## ZnHgSSe in P3m1, -3.6% biaxial strain in the (10-10) plane
MACE-MPA-0 (machine-learned potential) results
cell volume per atom: 24.4 Å³/atom

## AgW₄ in I4/mmm
DFT-PBEsol results
cell volume per atom: 16.0 Å³/atom

## rock salt lead(II) telluride in Fm3̄m
DFT (LDA) results
cell volume per atom: 32.2 Å³/atom
experimental value: volume = 33.36 Å³/atom (120 K, diffraction)

## rock-salt SiC in Fm-3m
DFT (LDA) results
cell volume per atom: 8.1 Å³/atom
experimental value: SiC (R3m): volume = 10.36 Å³/atom (diffraction)

## wurtzite cuprous bromide
MACE-MPA-0 (machine-learned potential) results
cell volume per atom: 23.8 Å³/atom
experimental value: volume = 23.77 Å³/atom (diffraction)

## Sn7Si in Cm
DFT (r2SCAN) results
cell volume per atom: 33.1 Å³/atom

## AlNaS₂ in I4₁/amd
PBE+D3 results
cell volume per atom: 18.1 Å³/atom

## SnRu₂SeS₂ in Pc
SevenNet-0+D3(BJ) (machine-learned potential) results
cell volume per atom: 17.4 Å³/atom

## TaTiC₂ in Pmmn
r²SCAN+SOC results
cell volume per atom: 10.6 Å³/atom

## ZrAu2 in I4/mmm
PET-OMat-S (machine-learned potential) results
cell volume per atom: 19.0 Å³/atom

## Co₂RuNb in P4/mmm
DFT-PBEsol results
cell volume per atom: 12.5 Å³/atom

## TiHfN₂ in Pmmn
DFT-PBE results
cell volume per atom: 10.8 Å³/atom

## PdTi3Ge2Si2 in Pm
MACE-MPA-0 (machine-learned potential) results
cell volume per atom: 16.2 Å³/atom

## ZrY₂O₅ in Cmcm
MACE-MPA-0 (machine-learned potential) results
cell volume per atom: 16.1 Å³/atom

## SnCuInAg in Pm, at 3 GPa
PET-MAD-S 1.6 (machine-learned potential) results
cell volume per atom: 19.1 Å³/atom

## Ge₁₁Si in Cm, +1% biaxial strain in the (010) plane
GFN1-xTB (tight binding) results
cell volume per atom: 24.5 Å³/atom

## cobalt monosilicide in P6₃/mmc
MACE-MPA-0 (machine-learned potential) results
cell volume per atom: 12.2 Å³/atom

## Sn₂S₂SeTe in P3m1
optB88-vdW results
cell volume per atom: 27.1 Å³/atom

## HgCd₂BeTe₄ in Pm, -1.5% biaxial strain in the (010) plane
DFT-PBE results
cell volume per atom: 31.9 Å³/atom

## GaAgSeTe in P3m1, -0.8% uniaxial strain along [0001]
PET-OMat-S (machine-learned potential) results
cell volume per atom: 23.3 Å³/atom

## PtCoSi4 in P4/mmm
DFT-PBE results
cell volume per atom: 14.5 Å³/atom

## 2H-cuprous aluminate
DFT-PBEsol results
cell volume per atom: 9.9 Å³/atom
experimental value: volume = 9.99 Å³/atom (diffraction)

## Mo₂WN₃ in P6₃/mmc, -1.6% biaxial strain in the (0001) plane
DFT-PBEsol results
cell volume per atom: 9.6 Å³/atom

## Ce₂BeAs₂Te in P6̄m2, at 1.5 GPa
DFT-PBEsol results
cell volume per atom: 29.8 Å³/atom